| Crystal | Symmetry | Theory | Mean atomic volume [A^3/atom] | experiment |
|---|---|---|---|---|
| ZrPt | Cmcm | rVV10 | 19.9 | ZrPt (Pm-3m): volume = 18.13 Å³/atom (diffraction) |
| trigonal Ba5Ta4O15 | P-3m1 | vdW-DF3-opt2 | 14.3 | volume = 14.23 Å³/atom (diffraction) |
| Ba4B11O20F | Cmc21 | HSE06+D3 | 11.8 | volume = 12.04 Å³/atom (296 K, diffraction) |
| monoclinic Tl2Hg3Se4 | C2/c | MS2 | 27.9 | volume = 27.26 Å³/atom (293 K, diffraction) |
| orthorhombic HgCdSBr | Cmmm | MS2 | 27.4 | - |
| tetragonal Rh2FeSn | I4/mmm | PBEsol | 14.6 | - |
| CaAl4O7 | C2/c | BEEF-vdW | 12.9 | volume = 12.32 Å³/atom (diffraction) |
| tetragonal NaBH4 | P4_2/nmc | HSEsol | 8.8 | - |
| Heusler Co2TiAl | - | r²SCAN-L | 12.5 | - |
| orthorhombic NdGaO3 | - | PBE0 | 11.6 | volume = 11.44 Å³/atom (diffraction) |
| HgF2 | Fm-3m | HSE06 | 14.4 | volume = 14.17 Å³/atom (diffraction) |
| AlB2-type LuB2 | - | rVV10 | 11.3 | volume = 11.26 Å³/atom (diffraction) |